Calculated properties

At the r2SCAN+rVV10 level, CsCl-type MnPd shows a density of states within about 0.4 eV of the Fermi level of 0.474 states/eV per atom and a largest spin moment on one atom of 4.260 μB. Measurements on MnPd (P4/mmm) find an ordered moment of 4.4 μB (for Mn, neutron diffraction).
According to N12, a neutral Cu antisite on the Ni site in rhombohedral NiCuAl₃ (R3m) (cell size N_atoms = 35) has a density of states within about 0.4 eV of the Fermi level of 0.348 states/eV per atom.
At the HSE06 level, In-site Sn (14-fold site) in rhombohedral SrCaLa₂In₄ (R-3m) (1 in every 16 substituted) shows a density of states within about 0.4 eV of the Fermi level of 0.533 states/eV per atom.
At the HSE12s level, AlB2-type CrB₂ shows a density of states within about 0.4 eV of the Fermi level of 0.174 states/eV per atom, a spin polarisation near the Fermi level of 1.38 % and a largest spin moment on one atom of 2.670 μB. In the lab, it shows an ordered moment of 0.5 μB (for Cr, in a cycloidal order, by neutron scattering, on a very thin sample).
At the PBEsol level, O-site Br (site 2 of 4) in triclinic InCuGa₂O₄ (P-1) (1 in every 16 substituted) shows a density of states within about 0.4 eV of the Fermi level of 0.118 states/eV per atom.
According to MS-B86bl, hexagonal TiNb₃S₆ (P6₃22) has a density of states within about 0.4 eV of the Fermi level of 0.282 states/eV per atom, a spin polarisation near the Fermi level of 84.48 % and a largest spin moment on one atom of 0.832 μB.
At the MS-PBEl level, the neutral Zr self-interstitial in hexagonal HfZrCS (P6₃mc) (cell size N_atoms = 32) shows a density of states within about 0.4 eV of the Fermi level of 0.305 states/eV per atom.
According to r2SCAN, triclinic Co₈Al₃Si₅ (P1) has a density of states within about 0.4 eV of the Fermi level of 0.373 states/eV per atom, a spin polarisation near the Fermi level of -28.95 %, a largest spin moment on one atom of 0.748 μB and an energy of mixing from CoSi and CoAl in the P213 structure of -63.75 meV/atom.
At the PBEsol level, Zr-site Hf (14-fold site) in trigonal Zr₆IrTe₂ (P31m) (1 in every 18 substituted) shows a density of states within about 0.4 eV of the Fermi level of 0.701 states/eV per atom.
At the mBEEF level, monoclinic La₆Pd₉Au₃Si₂Sb₁₀ (P2) (distant dopant pair) shows a density of states within about 0.4 eV of the Fermi level of 0.357 states/eV per atom.
At the BEEF-vdW level, N substituting for C (next to 4 Si) in WSi2C3 (P3m1) (1 in 12) shows a density of states within about 0.4 eV of the Fermi level of 0.361 states/eV per atom.
According to r2SCAN+rVV10, Mg-site Ag (next to 4 Mg and 12 Zn) in trigonal Mg₃IrZn₈ (P3m1) (1 in every 9 substituted) has a density of states within about 0.4 eV of the Fermi level of 0.230 states/eV per atom.
According to vdW-DF2, Te-site I (site 1 of 2) in rhombohedral Y₈GeP₃Te₄ (R-3m) (1 in every 8 substituted) has a density of states within about 0.4 eV of the Fermi level of 0.374 states/eV per atom.
According to HSE06, Ni-site Ag in L10 NiPt (P4/mmm) (x_Ag = 25%) has a density of states within about 0.4 eV of the Fermi level of 0.313 states/eV per atom, a spin polarisation near the Fermi level of -23.78 %, a net spin moment of the cell of 4.757 μB and a largest spin moment on one atom of 1.386 μB.
At the HSE12s level, the neutral La vacancy (site 2 of 4) in tetragonal La₉AlSn₂ (P4/mmm) (cell size N_atoms = 24) shows a density of states within about 0.4 eV of the Fermi level of 0.992 states/eV per atom.
At the HSE06 level, monoclinic Cr₁₆Si₂Al₉ (C2/m) (pair in the close arrangement) shows a density of states within about 0.4 eV of the Fermi level of 0.425 states/eV per atom.